DFT results

At the PBE+U level, Ba2Gd3Al9 (space group R3m, rhombohedral) shows a net magnetization of 1.59 μB per atom.
According to DFT-PBEsol, FeCoB2 (space group I-4m2, tetragonal) (+0.5% uniaxial strain along [100]) has a net magnetization of 0.38 μB per atom.
According to DFT (LDA), cobalt blue (CoAl2O4) (-3.6% uniaxial strain along [110]) has a net magnetization of 0.00 μB per atom.
According to DFT-HSE06, Cu2CdSnO4 (space group P-3m1, trigonal) (+1.5% biaxial strain in the (0001) plane, other dimensions held) has a net magnetization of 0.08 μB per atom.
At the DFT-PBEsol level, L10 CoPt (spins alternating (001) planes) shows a net magnetization of 0.00 μB per atom. As measured, CoPt (P4/mmm) has a net moment of 1.2 μB/atom.
At the DFT-r2SCAN level, FeCoPtNi (space group Pmm2) shows a net magnetization of 1.49 μB per atom. Experimentally, FeCoPtNi (alloy, Fm-3m) has a saturation moment per atom of 1.452 μB (50 K, isothermal magnetization).
At the DFT-PBE level, L10 NiAu (spins alternating (110) planes) shows a net magnetization of 0.00 μB per atom.
At the DFT-r2SCAN level, Hf2TiVO8 (space group Cm, monoclinic) (+1% biaxial strain in the (100) plane) shows a net magnetization of 0.08 μB per atom.
At the DFT-r2SCAN level, Cu4GaVO8 (space group I-4m2, tetragonal) shows a net magnetization of 0.29 μB per atom.
At the DFT-PBEsol level, CoFe (space group P4/mmm, tetragonal) shows a net magnetization of 1.96 μB per atom. In the lab, CoFe (Pm-3m) shows a net moment of 2.42 μB/atom (at room temperature, by vibrating sample magnetometry, on an annealed powder).
At the DFT-PBE level, K2MnS2 (space group Ibam, orthorhombic) (remark: not the ground state) shows a net magnetization of 1.00 μB per atom.
According to DFT-r2SCAN, Heusler MnCo2Si (space group Fm-3m) (at 2.5 GPa) has a net magnetization of 1.25 μB per atom. When MnCo2Si (Fm-3m) at ambient pressure is measured, the saturation moment per atom is 1.24 μB (bulk).